First-principles data

Within hybrid DFT (HSE06), tetragonal TiRb2Cl4Br2 (I4/mmm) (under biaxial strain of +1.6% in the (001) plane) is found to have a computed min. direct gap of 3.119 eV. Within hybrid DFT (HSE06), LuScO4 (Cm) (on the lattice of LuYO4) is found to have a computed min. direct gap of 5.323 eV. trigonal Ga3InTe3S (P3m1) (at 2 gigapascals) was studied in TASK, where its computed min. direct gap equals 1.556 eV. Within mBJ, tetragonal GaMg2AgS4 (I-42m) is found to have a computed min. direct gap of 3.390 eV. tetragonal B2AsSb (P-4m2) (+3% shear, axes [100] and [001]) was studied in hybrid DFT (HSE06), where its computed min. direct gap equals 1.429 eV, its strain-induced change in total energy equals 5.730 meV/atom and its stress in shear equals 3.905 GPa. Al2O3 (R3m) (-1.2% biaxial strain in the (10-10) plane) was studied in hybrid DFT (HSE06), where its computed min. direct gap equals 6.155 eV, its strain-induced change in total energy equals 3.295 meV/atom and its avg. in-plane stress (+ = tension) equals -4.704 GPa. Experimentally, unstrained Al2O3 (α (sapphire), R-3c) has a band gap of 8.8 eV. trigonal AlGaAsSb (P3m1) (under biaxial strain of -3.6% in the (0001) plane) was studied in hybrid DFT (HSE06), where its computed min. direct gap equals 1.065 eV. Within HISS, orthorhombic ordered Sn0.4Si0.6 (Imm2) (at 4.5 gigapascals) (remark: doubtful) is found to have a computed min. direct gap of 0.263 eV. Within GFN1-xTB (tight binding), GeSi7 (P-43m) (+2.4% uniaxial strain along [111], other dimensions held) is found to have a computed min. direct gap of 0.223 eV. Within M11, trigonal CuYS2 (P3m1) is found to have a computed min. direct gap of 8.052 eV. Within HSE06+D3(BJ), rhombohedral ordered GaSe0.5S0.5 (R3m) (biaxially strained by +2% in the (0001) plane, cell otherwise fixed) is found to have a computed min. direct gap of 1.835 eV. Within hybrid DFT (HSE06), chalcopyrite MgSiP2 (I-42d) (at 1.5 GPa) is found to have a computed min. direct gap of 1.946 eV. In the lab, MgSiP2 (chalcopyrite, I-42d) at ambient pressure shows a band gap of 2.03 eV (298 K, pseudodirect, E perpendicular to c, photoconductivity). Within HISS+SOC, trigonal AlHgRbF6 (P312) is found to have a computed min. direct gap of 6.141 eV, an isotropic shear modulus μ (Hill approximation) of 12.14 GPa, an E_Hill of 32.45 GPa, a c11 of 76.19 GPa, a c12 of 52.66 GPa and a c13 of 17.03 GPa. Within hybrid DFT (HSE06), tetragonal Hf2Ba3O7 (I4/mmm) (under biaxial strain of -0.75% in the (100) plane) is found to have a computed min. direct gap of 5.260 eV. wurtzite ZnO (+1% strain along the [1-100] axis, no transverse cell relaxation) was studied in DFT (r2SCAN), where its computed min. direct gap equals 1.217 eV. Experiment gives unstrained ZnO (P63mc) a band gap of 3.37 eV (powder, 10 K, photoluminescence). Within HSE03+SOC, tetragonal AuK5O2Te (P4/mmm) is found to have a computed min. direct gap of 2.287 eV, a harmonic mean of the directional hole effective masses of 1.596 m0, an isotropic shear modulus μ (Hill approximation) of 11.43 GPa, an E_Hill of 29.54 GPa, a c11 of 42.54 GPa and a c12 of 8.70 GPa. orthorhombic Cd3Zn2SSe4 (Imm2) (under biaxial strain of +1.5% in the (001) plane) was studied in DFT (PBEsol), where its computed min. direct gap equals 0.738 eV. Within hybrid DFT (HSE06), rhombohedral TlK2AsCl6 (R3) (under biaxial strain of +0.8% in the (11-20) plane) (remark: doubtful: the cells may differ in a second way, such as a distortion that only some of them made, so their differences needn't come from the stated change) is found to have a computed min. direct gap of 3.179 eV. Within LMBJ, trigonal ordered CdS0.875Se0.125 (P3m1) is found to have a computed min. direct gap of 2.215 eV. Within PBE0, In2Al2AsSb3 (Pmm2) is found to have a computed min. direct gap of 1.535 eV. orthorhombic ordered Ga0.2Al0.8N (Immm) (at 3 gigapascals) was studied in GW (G0W0 from r2SCAN), where its computed min. direct gap equals 5.314 eV. Within MN15-L, hexagonal ordered W0.25Mo0.75Se2 (P-6m2) is found to have a computed min. direct gap of 1.297 eV. tetragonal ZnBeS2 (P-4m2) (+1.5% strain applied along the [001] axis) was studied in DD-r2SCANH, where its computed min. direct gap equals 4.754 eV. CsCl-type CsBr was studied in DFT (PBEsol), where its computed min. direct gap equals 4.426 eV. Experimentally, CsBr (Pm-3m) has a band gap of 7.3 eV.